{"formula": "ordered In0.25Al0.75P0.75Sb0.25", "sg": "P3m1", "xc": "TASK", "average electron effective mass [m0]": 0.36}
{"formula": "PbCd3Se4", "sg": "I-42m", "xc": "r2SCAN", "average electron effective mass [m0]": 0.51}
{"formula": "KAg2PS4", "sg": "I-42m", "xc": "r2SCAN", "a [Å]": 6.625, "cell parameter along the c axis [Å]": 8.236, "mass density [g/cm^3]": 3.804, "mean NN distance [Å]": 2.330, "experiment": "a = 6.647, c = 8.169 Å (diffraction)"}
{"formula": "AgCuAl2Te4 (silver copper aluminum telluride)", "sg": "I-42m", "xc": "PET-OMAD-S (machine-learned potential)", "bulk modulus [GPa]": 52}